Formula, Symmetry, Case, observed, Method, Remark, Result
NiMn7, Pmmm, "+4.5% biaxial strain in the (001) plane, other dimensions held", -, r²SCAN, "doubtful: the cells may be in different spin or electronic states, so their differences needn't come from the stated change", density of states within about 0.2 eV of the Fermi energy 0.886 states/eV per atom; spin polarization near the Fermi level 11.76 %; largest local spin magnetic moment μ_spin 3.167 μB
FeTiSb, P63mc, -, -, HSE06, doubtful, density of states within about 0.2 eV of the Fermi energy 0.339 states/eV per atom; spin polarization near the Fermi level -30.15 %; largest local spin magnetic moment μ_spin 2.534 μB
Zr, Fm-3m, -, "Zr (P63/mmc): Young's modulus 96.5 GPa (298 K), longitudinal speed of sound 4.7 km/s; Zr (α, P63/mmc): Poisson's ratio 0.35; Zr (α, hcp, P63/mmc): shear modulus 36.4 GPa", r²SCAN, -, "density of states within about 0.2 eV of the Fermi energy 1.423 states/eV per atom; average Fermi velocity 4.943 10⁵ m/s; polycrystalline shear modulus in the Voigt-Reuss-Hill approximation 34.80 GPa; Hill-averaged Young's modulus 92.46 GPa; isotropic Poisson ratio (VRH) 0.328; speed of sound (longitudinal, polycrystalline) 4.580 km/s"
BiCu3O6, Cmmm, -, -, PBEsol, -, density of states within about 0.2 eV of the Fermi energy 0.871 states/eV per atom